Simulation summary

According to AM05, a (010)-oriented surface of indium gallium sulfide InGaS3 [Cc] (13.3 Å thick layer) has an ionization energy of 5.8 eV.
At the WC level, a (010) film of PbCO3 (about 8 Å thick) shows an ionization energy of 6.8 eV.
According to PBEsol, a (10-10)-oriented surface of wurtzite HgTe [P63mc] (4.0 Å thick layer) has a surface energy σ of 0.1 J/m^2.
At the HSE06 level, a (11-20)-oriented surface of wurtzite CdTe (4.6 Å thick layer) shows a calculated bandgap of 3.1 eV. As measured, CdTe (P63mc) has a band gap of 1.47 eV (film, UV-Vis absorption).
According to PBEsol, ordered Ge0.5Si0.5O2 [P21] has a volume of 16 Å^3/atom.
According to SCAN, the point defect Sc_Al (site 1 of 5) in GaAl5N3P3 [Cm] (site fraction 1/15) (remark: doubtful: it includes the strain energy of another functional's geometry) has a ΔE_sub of -1.1 eV.
At the WC level, a (0001)-oriented film of yttrium oxide Y2O3 (approximately 10 Å thick, with Al on the outermost Y sites) shows a calculated bandgap of 4.1 eV.
At the PBEsol level, the point defect Fe_Rh in rhodium iridium oxide RhIrO4 [Cmmm] (site fraction 1/4) shows a ΔE_sub of -1.1 eV.
According to PBE, a (11-20)-oriented surface of ordered NaTa0.5Nb0.5O3 [R-3] (11.1 Å thick layer) has an EA of 3.6 eV.
According to WC+SOC, the titanium chromium phosphide TiCrP [P-62m] has a D(E) averaged from about 0.4 eV below to about 0.4 eV above E_F of 0.606 states/eV per atom.
According to r2SCAN, a (100) film of Hf4PtCd (about 12 Å thick ({001} on the underlying tetragonal axes), with Nb for the outermost Hf) has a D(E) averaged from about 0.2 eV below to about 0.2 eV above E_F of 0.997 states/eV per atom.
At the rev-vdW-DF2 level, the point defect H_i^{0} in ordered Sn0.5Ge0.5O [P4/nmm] (-0.75% biaxial (001) strain, 32-atom supercell, elemental reference states) shows an E_form of 1.2 eV.